* MgSiO3 (R32, no. 155): PET-OMAD-S (machine-learned potential) cell volume per atom 8.7 Å³/atom; vs measured: MgSiO3 (Pbca): volume = 10.41 Å³/atom (diffraction)